r²SCAN run on Cs2AgSnBr5Cl (space group I4mm) finished: V/N = 33.8 Å^3/atom
HSE run on Ga2In2P3As (space group I-4m2) finished: V/N = 23.6 Å^3/atom
PET-OMAD-S (machine-learned potential) run on Ba2InTe4 (space group P21/m), +1% biaxial strain in the (001) plane finished: V/N = 37.0 Å^3/atom
MACE-MPA-0 (machine-learned potential) run on BaNiCu2 (space group R3m) finished: V/N = 21.7 Å^3/atom
rVV10 run on triclinic C38H40Cl6N6O2S2 (space group P-1) finished: V/N = 10.6 Å^3/atom; vs experiment: volume = 11.05 Å³/atom (173 K, diffraction)
GGA-PBEsol run on hexagonal CsSrCO3F (space group P-6m2), biaxially strained by -3% in the (11-20) plane finished: V/N = 16.6 Å^3/atom
r2SCAN+rVV10 run on orthorhombic GeSc2S2Te2 (space group Imm2), -0.75% [010] uniaxial strain finished: V/N = 24.6 Å^3/atom
GGA-PBEsol run on tetragonal ZrRh6Al (space group P4/mmm), biaxially strained by -2% in the (001) plane finished: V/N = 14.0 Å^3/atom
vdW-DF-C09 run on cubic Sc2RuAu (space group Fm-3m) finished: V/N = 17.2 Å^3/atom
GGA-PBEsol run on rhombohedral ZnIrH6 (space group R-3) finished: V/N = 7.2 Å^3/atom
GGA-PBEsol run on rhombohedral antimony telluride (space group R-3c) finished: V/N = 34.9 Å^3/atom; vs experiment: Sb2Te3 (R-3m): volume = 31.97 Å³/atom (302 K, diffraction)
GGA-PBEsol run on PbFCl-type BaFI finished: V/N = 28.0 Å^3/atom; vs experiment: volume = 28.74 Å³/atom (diffraction)